When La2MnRhAl2 (P2_1/m) is calculated with GGA-PBE, the largest on-site spin moment is 3.040 Bohr magnetons.
When rutile MnF2 (P42/mnm) is calculated with LDA, the largest on-site spin moment is 4.440 Bohr magnetons. Measurements on it find an ordered moment of 5 μB (rutile, for Mn).
We ran r2SCAN+rVV10 on vanadium(III) oxychloride (VOCl) (Pmmn) (+1.5% biaxial strain in the (001) plane) and found that its largest on-site spin moment is 1.535 Bohr magnetons, its total energy per atom referenced to zero strain is 4.451 meV per atom and its mean in-plane stress (negative in compression) is 2.891 GPa. In the lab, unstrained VOCl (Pmmn) shows an ordered moment of 1.3 μB (for V, 2 K, neutron powder diffraction).
When CdMn3Se4 (P3m1) (+2.4% biaxial strain in the (0001) plane) is calculated with GGA-PBE, the largest on-site spin moment is 4.295 Bohr magnetons, the total energy per atom referenced to zero strain is 7.005 meV per atom and the mean in-plane stress (negative in compression) is 1.747 GPa.